Simulation summary

crystal & symmetry & case & method & remark & result & experiment \\
\hline
SrPbHfTiO6 & Pmmm, orthorhombic & (001)-plane biaxial strain: +3% & PET-OMAD-S+D3(BJ) (machine-learned potential) & - & volume 13.1 Å³ per atom & - \\
Bi2Se & P-3m1 & -1.2% biaxial strain in the (10-10) plane & GFN1-xTB (tight binding) & - & volume 28.2 Å³ per atom & - \\
ordered Mg0.5Cd0.5Se0.5Te0.5 & Pmm2, orthorhombic & constrained to the MgZnSeTe lattice & PBEsol & - & theoretical smallest direct gap 1.350 eV & - \\
AuPd3Sn4 & C2/m, monoclinic & - & PBEsol & - & formation energy -0.47 eV per atom & - \\
InSc2AlN4 & P-4m2 & +1.5% biaxial strain in the (001) plane & GW (G₀W₀@PBE) & - & theoretical smallest direct gap 2.771 eV & - \\
ordered Mg0.5Zn0.5O & P3m1, trigonal & - & rigid-ion Morse (force field) & - & volume 11.8 Å³ per atom & - \\
Mg5S4Se & R3m & - & PBE & - & formation energy -1.40 eV per atom & - \\
CaYGaO4 & I4mm, tetragonal & - & PBEsol & - & formation energy -2.84 eV per atom & - \\
ordered Ga0.5Al0.5N & P3m1, trigonal & (0001)-plane biaxial strain: -2% & PBEsol & - & lattice constant a 3.084 Å; lattice constant c 15.43 Å; density 4.888 g/cm³; mean distance to the nearest neighbour 1.893 Å; shortest distance from N to its first shell of neighbours 1.881 Å; longest distance from N to its first shell of neighbours 1.953 Å & - \\
ordered SrTi0.5Zr0.5O3 & P4/mmm, tetragonal & constrained to the Sr2HfZrO6 lattice & PBE+U & doubtful & mean electron effective mass 0.96 electron masses & - \\
NdMn2Si2 & I4/mmm, tetragonal & ε_[110] = +2.25%, uniaxial & PBEsol & - & density of states within about 0.2 eV of the Fermi level 1.846 states/eV per atom; spin polarisation near the Fermi level 64.22 %; largest spin moment on one atom 2.876 μB; uniaxial stress, positive in tension 3.949 GPa & unstrained NdMn2Si2 (I4/mmm): ordered moment = 2.83 μB (for Nd, 1.6 K, neutron diffraction) \\
ZrSi5N8 & F-43m, cubic & - & WC & - & volume 9.2 Å³ per atom & - \\